Simulation summary

Calculations on Ca1 Pd1 Pt1 Sc2 in Cmcm with DFT-PBEsol yield a volume of 22 Å³/atom. With DFT-r2SCAN, we obtain for ordered AlSb0.6As0.4 in Cm (biaxially strained by +2.25% in the (001) plane) a volume of 27 Å³/atom. Calculations on BaCu2GeSe4 in I222 with DFT-r2SCAN yield a volume of 26 Å³/atom. Calculations on As2 Cd1 K2 Mg1 in P-4m2 with vdW-DF-C09 yield a volume of 26 Å³/atom. With AM05, we obtain for N4 Nb1 Ta1 Zr2 in Pmm2 a volume of 11 Å³/atom. With DFT-PBEsol, we obtain for AgCd2InO4 in I-42m a volume of 16 Å³/atom. Calculations on Ir1 K1 S2 in R3m (uniaxial strain ε = -1.5% along [0001]) with DFT-PBEsol yield a volume of 19 Å³/atom. Calculations on KLi2VSe4 in I-42m with DFT-PBEsol yield a volume of 25 Å³/atom. With vdW-DF3-opt2, we obtain for Al6 Ba2 In1 Mg1 in C222 a volume of 25 Å³/atom. Calculations on tetragonal YNbO4 (biaxially strained by +0.8% in the (001) plane) with r2SCAN-L yield a volume of 13 Å³/atom. Measurements on unstrained YNbO4 (C2/c) find a volume of 12.36 Å³/atom (diffraction). Calculations on Se2 Si1 in I-42d (biaxially strained by +3.6% in the (001) plane) with OFR2 yield a volume of 26 Å³/atom. Experimentally, unstrained Se2 Si1 (Ibam) has a volume of 28.25 Å³/atom (diffraction). Calculations on Cd2 Cl1 I5 Mn1 in Cm (uniaxial strain ε = +3% along [100]) with DFT (LDA) yield a volume of 30 Å³/atom. Calculations on Au2ZnSiS4 in Pmn21 (-2.4% biaxial strain in the (001) plane) with DFT-PBEsol yield a volume of 20 Å³/atom. Calculations on Al1 Li1 S2 in R-3m with DFT-HSE06 yield a volume of 16 Å³/atom. Calculations on Au1 Cu3 Sn2 in P-3m1 with DFT-r2SCAN yield a volume of 17 Å³/atom. With DFT-PBEsol, we obtain for Be1 S2 Zn1 in Cm a volume of 17 Å³/atom.